First-principles data

With Stillinger-Weber (force field), we obtain for ordered Cd0.625Hg0.375S (P3m1) (P3m1-type order, 12% pairs of dissimilar atoms) a volume per atom of 24.9 Å3/atom.
With r²SCAN, we obtain for CsRbK2Pt2Te4 (C2) (+1% biaxial strain parallel to (010)) a volume per atom of 35.7 Å3/atom.
Calculations on B19 TiPd (+0.5% [001] uniaxial strain) with HSE yield a volume per atom of 15.4 Å3/atom. Experimentally, unstrained TiPd (Pm-3m) has a volume of 16.08 Å³/atom (diffraction).
With r²SCAN, we obtain for Y6Rh2Al5InGe4 (Amm2) a volume per atom of 20.0 Å3/atom.
Calculations on Hf2ZrCr3N6 (P-62m) with GGA-PBEsol yield a volume per atom of 9.8 Å3/atom.
Calculations on Ti2NbCo4Ge4 (Immm) with PET-OMAD-S (machine-learned potential) yield a volume per atom of 13.3 Å3/atom.
Calculations on TaRu4Au (F-43m) with HSE yield a volume per atom of 15.1 Å3/atom.
Calculations on AuSn (Immm) with r²SCAN (remark: doubtful: it relaxed to a cell whose proportions differ from the given one's by over 8%) yield a volume per atom of 23.0 Å3/atom. In the lab, AuSn (P63/mmc) shows a volume of 22.35 Å³/atom (diffraction).